[GW (G₀W₀@r2SCAN)] cesium strontium scandium bromide (CsSrScBr₆) in I4̄: calculated bandgap energy = 6.05 eV
[GGA-PBE] Dy₂PdPt₃In₂ intermetallic in R3m (remark: 4f levels left out): calculated bandgap energy = 0.00 eV
[r2SCAN+rVV10] Mo(OH)₃ in P1̄: calculated bandgap energy = 2.25 eV
[r²SCAN] Cs₂SnI₂Br₄ in I4/mmm: calculated bandgap energy = 1.14 eV [measured: Cs2SnI2Br4 (alloy, Fm-3m): band gap = 1.63 eV (film, from diffuse reflectance spectra)]
[HSE] sodium gold fluoride (NaAuF₄) in I4/mcm: calculated bandgap energy = 4.24 eV
[an optimally tuned hybrid with spin-orbit coupling] Rb₂Ge₂O₃ in I2₁3: calculated bandgap energy = 3.50 eV
[HSE] BeSiB₂O₆ in P1: calculated bandgap energy = 8.10 eV
[HSE] rubidium magnesium antimonide (RbMgSb) in P4/nmm: calculated bandgap energy = 1.64 eV
[r2SCAN+U] rubidium mercury chromium fluoride (Rb₂HgCrF₄) in I4/mmm: calculated bandgap energy = 2.53 eV
[r2SCANh] KTaN2 in I-42d: calculated bandgap energy = 3.71 eV [measured: KTaN2 (Pbca): band gap = 2.5 eV (powder, diffuse reflectance)]
[HSE] Y₂SiIBr in P3m1: calculated bandgap energy = 0.40 eV
[r2SCANh] thallium fluoride (TlF) in P6₃/mmc: calculated bandgap energy = 3.03 eV
[r²SCAN] BaSb in C2/m: calculated bandgap energy = 0.00 eV
[r²SCAN] Hf₂Au₂Sn intermetallic in P4₂/mnm: calculated bandgap energy = 0.00 eV
[HSE] TaVH₂Se₄ in P6̄m2: calculated bandgap energy = 1.58 eV
[HSEsol] thallium bismuth chloride (TlBi₂Cl₇) in P1̄: calculated bandgap energy = 4.08 eV
[HSE] LiBO₂ in P2/c: calculated bandgap energy = 7.48 eV [measured: LiBO2 (P21/c): optical gap = 7.56 eV (vacuum-UV transmission cutoff)]
[r²SCAN] K₂CaP₄O₁₂ in I4̄: calculated bandgap energy = 6.26 eV
[HSE] cesium tin fluoride (Cs₂SnF₆) in P3̄m1: calculated bandgap energy = 8.11 eV
[r2SCANh] lutetium zinc hafnium oxide (Lu₂ZnHfO₆) in Cmc2₁: calculated bandgap energy = 5.00 eV
[HSE] lanthanum titanium oxide (La₂Ti₂O₇) in Cmc2₁: calculated bandgap energy = 4.44 eV [measured: La2Ti2O7 (P21): optical gap = 4.0 eV]
[DD-r2SCANH] kaolinite Al₂Si₂O₅(OH)₄: calculated bandgap energy = 9.73 eV
[GW (G₀W₀@r2SCAN)] Hf₄O₅S₃ in R3: calculated bandgap energy = 4.64 eV
[r2SCANh] RbLi3TiS4 in P2: calculated bandgap energy = 3.36 eV